rhombohedral LaOF / r²SCAN+rVV10 / hole self-trapping energy: 0.58 eV / depth of the in-gap state of the self-trapped hole: 1.99 eV / hole polaron hopping barrier: 0.11 eV
orthorhombic Tb<sub>2</sub>Ni<sub>2</sub>In [Cmmm], H in an interstitial position / DFT-r2SCAN (remark: 4f moments left out) / single-atom hydrogen binding energy in the host: 0.43 eV / partial atomic volume of a single added H atom: 3.5 Å^3 / M<sub>tot</sub>(host cell + one H atom) − M<sub>tot</sub>(host cell): 0.00 μ_B
hexagonal CsAs<sub>4</sub>O<sub>6</sub>I(0001) slab [P6/mmm] / r²SCAN+rVV10 / ionisation potential from a semi-local functional: 6.19 eV / CBM depth below vacuum (semi-local functional): 3.17 eV
wurtsalt ZnZrN2 [P3m1] / r²SCAN+D4 / magnetization M: 0.00 μB per atom
layer of Al<sub>3</sub>GaSb<sub>4</sub> on +0.9%-strained GaSb, starting with the cation plane / DFT-PBEsol / absolute value of the barrier strain: 0.334 %
orthorhombic AuSe [Fmmm] / r²SCAN+D4 / average volume per atom: 24.0 Å³ per atom [experiment: AuSe (C2/m): volume = 23.02 Å³/atom (diffraction)]
P-doped MoS<sub>2</sub> (10^18 cm⁻³) grown at 635 °C with an anion share of 0.65 / VASP (PBEsol with hybrid band edges) (remark: in holes, at the solubility limit) / base-10 logarithm of the doping limit per cm³: 15.82
tetragonal GdCoP<sub>2</sub> [P4/nmm] / DFT-r2SCAN (remark: the magnetic order is undecided) / maximum local magnetic moment: 6.99 μ_B / μ<sub>0M</sub>: 1.33 T / magnitude of the spin polarization at the Fermi level: 20 % / magnetic energy difference ΔE = E<sub>other</sub> − E<sub>FM</sub> (lowest-energy other order): 0.0 meV per magnetic atom
TiP-type HfAs [P63/mmc] / DFT-r2SCAN / average volume per atom: 19.8 Å³ per atom
monoclinic Rb<sub>3</sub>MoO<sub>4</sub>(OH) [C2] / DFT-r2SCAN / calculated density: 3.82 g/cm3 / cohesive energy: 4.44 eV per atom
CsRbPtGe [P21/m], (110) surface / r²SCAN+rVV10 / surface energy γ: 0.28 J/m²
tetragonal Zn<sub>3</sub>In<sub>2</sub>S<sub>4</sub> [P-4m2] / r²SCAN+rVV10 / calculated density: 4.74 g/cm3 / decomposition energy ΔE<sub>d</sub> (compound minus competing phases): 111 meV atom⁻¹ / cohesive energy: 3.21 eV per atom
AlN: AlN with 1 C and 2 O added, and 2 N removed, structure 45cb59 / DFT-r2SCAN / net change in energy since the start: -0.33 eV
wurtzite LaN(0001) slab / r²SCAN+rVV10 (remark: may be polar) / surface energy γ: 1.02 J/m²
r-BN [R3m] / HSE06+D3 / calculated band-gap energy: 5.46 eV [experiment: optical gap = 5.95 eV (3-layer polytype, 8 K, micro-photoluminescence)]
OH-functionalized Si(111) surface strained by −1% / VASP (PBE) / reaction energy for surface grafting: -0.518 eV per site / surface ionization potential: 4.28 eV
orthorhombic LaAg<sub>2</sub>(121) slab [Imma] / DFT-PBE / surface energy γ: 0.74 J/m²
RbIF4 [I4/mcm] / r²SCAN+rVV10 / ΔH<sub>f</sub>: -2.08 eV per atom
orthorhombic BaPd [Cmcm] / r²SCAN+rVV10 / average volume per atom: 29.8 Å³ per atom
triclinic Bi<sub>3</sub>O<sub>2</sub>Cl<sub>5</sub> [P-1] / HSE06+D3 / calculated minimum direct band gap: 4.28 eV / calculated density: 6.02 g/cm3
rhombohedral GdOI [R-3m] / r²SCAN+rVV10 / maximum local magnetic moment: 6.85 μ_B / μ<sub>0M</sub>: 0.00 T / magnetic energy difference ΔE = E<sub>other</sub> − E<sub>FM</sub> (lowest-energy other order): -4 meV per magnetic atom
tetragonal K<sub>2</sub>Cu<sub>3</sub>Se<sub>3</sub> [P4/nmm] / DFT-PBE / magnetization M: 0.00 μB per atom
cubic HgTe(100) slab [F-43m] / DFT-PBE / ionization energy: 4.96 eV [experiment: HgTe (F-43m): ionisation energy = 5.5 eV (photoelectric threshold)]
rhombohedral InSe / r²SCAN+rVV10 / magnetization M: 0.00 μB per atom